Calculated properties

Ta2Al3 in P4/m by PET-OMat-S (machine-learned potential) => volume 16.5 Å³/atom
cubic GePtZr in F-43m by PET-MAD-S 1.6 (machine-learned potential) => volume 19.6 Å³/atom; vs expt.: GePtZr (Pnma): volume 16.91 Å³/atom (295 K, diffraction)
monoclinic Ag5Au3 in Pm, -1% uniaxial strain parallel to [100] by PBEsol => volume 16.7 Å³/atom
trigonal CoNi2O3 in P-3m1 by PBE => volume 9.5 Å³/atom
GdCdO2Br in P21/m by PBE+U => volume 22.6 Å³/atom
cubic BaCaO6Ti2 in Fm-3m, (110) in-plane biaxial strain of +1% by PBEsol => volume 12.1 Å³/atom
trigonal AuGaTe2 in P3m1, (0001) in-plane biaxial strain of +2% by LDA => volume 30.2 Å³/atom
orthorhombic AgIrMoW in Pmm2 by PET-OMat-S (machine-learned potential) => volume 15.6 Å³/atom
rhombohedral Al4C3 in R-3m, (0001) in-plane biaxial strain of +3% by PBE => volume 12.3 Å³/atom; vs expt.: unstrained Al4C3 (R-3m): volume 11.42 Å³/atom (diffraction)
orthorhombic AlCuTi2 in Cmmm, at 2 GPa by optB88-vdW => volume 15.0 Å³/atom
orthorhombic Cd2Cl3Hg2I5 in Pmm2, (001) in-plane biaxial strain of +1% by PET-OMAD-S+D3(BJ) (machine-learned potential) (remark: doubtful: it relaxed to a cell whose proportions differ from the given one's by over 8%) => volume 32.0 Å³/atom
ZrMoS4 in P-6m2 by PBE+D3(BJ) => volume 19.3 Å³/atom
tetragonal GeSb2Se4 in I-4m2 by MACE-MPA-0 (machine-learned potential) => volume 26.5 Å³/atom
AuCuSnSb in P3m1 by r2SCAN => volume 21.1 Å³/atom
Ni2CuAg in F-43m by MACE-MPA-0 (machine-learned potential) => volume 13.0 Å³/atom
tetragonal AgAlO6Sn2 in P4/mmm by MACE-MPA-0 (machine-learned potential) => volume 12.8 Å³/atom
rhombohedral BiLuO6Sc2 in R32 by MACE-MPA-0 (machine-learned potential) => volume 13.0 Å³/atom
NaCl-type AsSn by PBE => volume 24.4 Å³/atom
anti-Ruddlesden-Popper Sr4P2O in I4/mmm by PBEsol => volume 25.8 Å³/atom
CsMo2Se6 in Fd-3m by PBE => volume 32.6 Å³/atom
hcp Sn in P63/mmc, at 3 GPa by WC => volume 25.0 Å³/atom; vs expt.: Sn (I41/amd) at ambient pressure: volume 27.05 Å³/atom (diffraction)
tetragonal O3PbZr in P4mm by PBE => volume 15.0 Å³/atom; vs expt.: O3PbZr (Pbam): volume 14.27 Å³/atom (100 K, diffraction)
tetragonal GeO8Zr3 in I-42m, (001) in-plane biaxial strain of +1.6% by rigid-ion Morse (force field) => volume 11.4 Å³/atom; vs expt.: unstrained GeO8Zr3 (I-42m): volume 10.91 Å³/atom (diffraction)
cubic Al2CuLi in Fm-3m by PBEsol => volume 13.4 Å³/atom
cubic CdO4S in F-43m, at 1.5 GPa by r2SCAN => volume 23.3 Å³/atom; vs expt.: CdO4S (Pmn21) at ambient pressure: volume 12.12 Å³/atom (diffraction)
orthorhombic B4Fe2Mo in Immm, +0.75% uniaxial strain parallel to [001] by PBEsol => volume 8.1 Å³/atom; vs expt.: unstrained B4Fe2Mo (Immm): volume 8.47 Å³/atom (diffraction)
hexagonal La2Mg17 in P63/mmc, (11-20) in-plane biaxial strain of -2% by PET-MAD-S 1.6 (machine-learned potential) => volume 23.8 Å³/atom; vs expt.: unstrained La2Mg17 (P63/mmc): volume 25.05 Å³/atom (diffraction)
YBa2Cu3O7 in Pmmm, +2% uniaxial strain along [100] by PET-MAD-S 1.6 (machine-learned potential) => volume 13.3 Å³/atom; vs expt.: unstrained YBa2Cu3O7 (Pmmm): volume 13.24 Å³/atom (diffraction)
trigonal AlGaN2 in P3m1, -0.75% uniaxial strain parallel to [0001] by PET-OMat-S (machine-learned potential) => volume 11.1 Å³/atom
rhombohedral MoRh in R-3m, (0001) in-plane biaxial strain of -1% by PBE => volume 14.7 Å³/atom
Al3InN4 in P63mc, +3% biaxial strain in the (0001) plane by PET-OMat-S (machine-learned potential) => volume 12.3 Å³/atom
TaNb4N5 in Amm2, +1.6% biaxial strain in the (001) plane by PET-MAD-S 1.6 (machine-learned potential) => volume 11.2 Å³/atom